Calculated properties

DFT-r2SCAN run on thallium calcium fluoride (TlCaF₃) (space group No. 221), using the CsCaF₃ cell parameters finished: incompressibility = 46 GPa
HSE06@PBE run on TlI-type silver monochloride finished: calculated E_g (direct) = 3.443 eV; vs lab value: AgCl (Fm-3m): smallest direct gap 5.1 eV (roughly, at an unstated temperature, from the absorption edge)
DFT-PBEsol run on hafnium(IV) silicate (space group No. 216), ε_[111] = -1.2%, uniaxial finished: static relative permittivity = 3.8; vs lab value: unstrained HfSiO4 (I41/amd): static permittivity 9.71 (powder, LCR meter at 1 MHz)
DFT-PBE run on barium calcium titanium oxide (BaCaTi₂O₆) (space group No. 99) (remark: without LO-TO splitting) finished: highest-frequency Γ mode without LO–TO splitting = 736 1/cm
DFT-PBEsol run on lutetium ytterbium aluminum oxide (LuYbAl₂O₆) (space group No. 164) (remark: 4f levels left out) finished: hole effective mass (harmonic mean over directions) = 1.087 mₑ
PET-OMat-S (machine-learned potential) run on NbMoCN (space group R3m), -2% biaxial strain in the (0001) plane finished: ΔE vs. the undeformed cell = 13.00 meV atom⁻¹, mean in-plane stress (negative in compression) = -9.673 GPa
PET-OMat-S (machine-learned potential) run on GeSn₅N₈ (space group No. 166) finished: formation energy per atom = 0.16 eV atom⁻¹
EAM (force field) run on NiCu intermetallic (space group No. 65) finished: atomic volume = 11.6 Å^3/atom
revPBE+D3(BJ) run on InGaAl2O6 (space group R3) (remark: doubtful: it includes the strain energy of another functional's geometry) finished: formation energy per atom = -2.26 eV atom⁻¹
revPBE run on scandium gallium oxide (ScGaO₃) (space group No. 221) finished: Poisson's ratio (Voigt–Reuss–Hill average) = 0.401
revPBE run on PtLiAu₂ intermetallic (space group No. 10) finished: electronic DOS in a window of about ±0.4 eV centered on the Fermi energy = 0.365 states/eV per atom
optB88-vdW run on Ge₇C (space group No. 12), biaxially strained by +0.75% in the (001) plane finished: calculated bandgap = 0.00 eV
DFT-PBEsol run on MnFe₂Ni₉ intermetallic (space group No. 164) finished: formation energy per atom = -0.09 eV atom⁻¹
DFT-PBEsol run on barium zirconium titanium oxide (Ba₂ZrTiO₆) (space group No. 123), uniaxial ε_[110] = +3%, ε_⊥ = 0 finished: ΔE vs. the undeformed cell = 10.62 meV atom⁻¹, uniaxial tensile stress (negative in compression) = 8.249 GPa
DFT-r2SCAN run on WNbS₂Te₂ (space group No. 156), ε_[112̄0] = -3%, uniaxial (remark: doubtful: it includes the strain energy of another functional's geometry) finished: ΔE vs. the undeformed cell = 4.674 meV atom⁻¹
rev-vdW-DF2 run on molybdenum tantalum telluride (MoTaTe₄) (space group No. 187) finished: unit cell dimension a = 3.606 angstrom, unit cell dimension c = 13.89 angstrom, mass density = 8.357 g/cm3, average distance from each atom to its closest neighbor = 2.768 angstrom, shortest Te–neighbor distance in the first coordination shell = 2.744 angstrom, distance from tellurium to the furthest atom in its first coordination sphere = 2.792 angstrom